When Hf3V2In (space group Cmmm) is calculated with DFT-HSE06, the magnetic moment is 0.8 μB per atom.

When B2 CoAl (space group Pm-3m) (+3% biaxial strain in the (111) plane, other dimensions held) is calculated with DFT-HSE06, the density of states within about 0.2 eV of the Fermi energy is 0.217 states/eV per atom, the average v_F is 3.382 10⁵ m/s, the strain-induced change in total energy is 29.96 meV/atom and the mean in-plane normal stress in the tension-positive convention is 13.42 GPa.

When SnZn4Te5 (space group P3m1) is calculated with DFT-HSE06 (remark: doubtful: the run may have ended in a false, metastable or unconverged electronic or spin state), the calculated VBM–CBM gap is 0.2 eV.

We ran DFT-r2SCAN on VKOBr₃Cl (space group P1) and found that its calculated minimum direct band gap is 1.121 eV.

We ran PET-OMAD-S (machine-learned potential) on CdMgS₂ (space group I4₁/amd) and found that its formation energy is -1.0 eV/atom.

We ran BEEF-vdW on V₂TiSb (space group P4₂/mmc) and found that its density of states within about 0.2 eV of the Fermi energy is 1.439 states/eV per atom.

We ran HSEsol on SnCu₂Ti (space group P4/mmm) and found that its atomic volume is 15 A^3/atom.

We ran MS-B86bl on SnTiO₄ (space group I4₁md) and found that its ΔE_mix vs. P42/mnm SnO₂ and P42/mnm TiO₂ is 39.24 meV/atom.

We ran DFT (LDA) on NaKSe (space group P4/nmm) and found that its atomic volume is 27 A^3/atom. In experiments on NaKSe (Pnma), the volume is 28.00 Å³/atom (diffraction).

We ran DFT-HSE06 on Ru₂Mo₃Cr (space group R3̄m) ((112̄0) in-plane biaxial strain of +2.4%, no out-of-plane cell relaxation) and found that its calculated VBM–CBM gap is 0.0 eV.

When BaZn2AlGe (space group Fmm2) is calculated with DFT (LDA), the atomic volume is 21 A^3/atom.

We ran DFT-r2SCAN on alpha-silver gallium oxide (space group R3̄m) ((0001) in-plane biaxial strain of -3%, no out-of-plane cell relaxation) and found that its strain-induced change in total energy is 26.43 meV/atom and its mean in-plane normal stress in the tension-positive convention is -12.28 GPa.

When TaZr₃N (space group Pm3̄m) is calculated with r²SCAN+SOC, the formation energy is -0.7 eV/atom.

When CdZnSeTe (space group I212121) (at 2 GPa) is calculated with DFT-r2SCAN (remark: without LO-TO splitting), the ω_max(Γ) is 209 cm⁻¹.

We ran DFT-PBEsol on Nb₃Mo₂TiC₃ (space group R3) and found that its C33 is 440.2 GPa, its C44 is 79.72 GPa, its ν_H is 0.293, its polycrystalline P-wave velocity is 7.062 km s⁻¹, its polycrystalline shear wave velocity is 3.819 km s⁻¹ and its θ_D^el is 538.9 K.

We ran DFT-PBEsol on CuW₅ (space group P4/mmm) and found that its room-temperature resistivity is 29 μΩ cm.

When Pd₂PtSc (space group P4/mmm) (5 GPa) is calculated with PET-OMat-S (machine-learned potential), the atomic volume is 16 A^3/atom.

When Li2Al2SSe3 (space group C2) is calculated with TASK, the effective mass of electrons is 0.41 m₀.

When θ-MnN (space group I4/mmm) is calculated with WC, the density of states within about 0.4 eV of the Fermi energy is 0.451 states/eV per atom and the max. atomic spin moment m_s is 3.063 μB. Measurements on MnN (theta-MnN, tetragonally distorted NaCl type, I4/mmm) find an ordered moment of 3.3 μB (for Mn, 300 K, neutron powder diffraction).

We ran DD-r²SCANH on PbMgCs₂Te₄ (space group I4̄2m) and found that its calculated VBM–CBM gap is 1.5 eV.

We ran DFT-HSE06 on Sr2YScNi4Zn2 (space group C222) (remark: without LO-TO splitting) and found that its ω_max(Γ) is 212 cm⁻¹.

We ran r²SCAN+rVV10 on MoO₂I₂ (space group C2/c) (remark: without LO-TO splitting) and found that its ω_max(Γ) is 815 cm⁻¹.

When ZrMgNa₂Se₄ (space group P2/m) ((010) biaxial strain, ε = -0.5%) is calculated with DFT-r2SCAN (remark: doubtful), the static dielectric constant κ is 27.

When As₂Se₃ (arsenic triselenide) (space group C2/m) is calculated with MACE-MPA-0+D3(BJ) (machine-learned potential), the min. optical phonon freq. at Γ (imag. as negative) is 44.95 cm⁻¹.

When GaIn₅As₆ (space group P4̄m2) is calculated with DFT-r2SCAN (remark: doubtful: the gap is so narrow that the bands may be crossed or inverted), the calculated VBM–CBM gap is 0.1 eV.

When AlCd₄Ir₄B (space group C2/m) is calculated with BEEF-vdW, the formation energy is -0.1 eV/atom.

We ran DFT (LDA) on InZn₂CoMg₂ (space group C2/m) and found that its density of states within about 0.2 eV of the Fermi energy is 0.478 states/eV per atom.

We ran DFT-HSE06 on Au₂Nb (space group P6/mmm) (12 GPa) (remark: without LO-TO splitting) and found that its ω_max(Γ) is 191 cm⁻¹.

When Hf2TaCu (space group P4/mmm) is calculated with optPBE-vdW (remark: without LO-TO splitting), the ω_max(Γ) is 169 cm⁻¹.

We ran DFT-PBEsol on Ga₄BP₅ (space group I4̄) (with the lattice vectors of Ga₄BAs₅) and found that its calculated minimum direct band gap is 1.352 eV.

When KCsBr₂ (space group R3̄m) (3 GPa) is calculated with HSE12, the calculated VBM–CBM gap is 6.2 eV.

We ran DFT-PBEsol on Ca₄AsSe₂Cl (space group I4/mmm) (remark: doubtful) and found that its static dielectric constant κ is 13.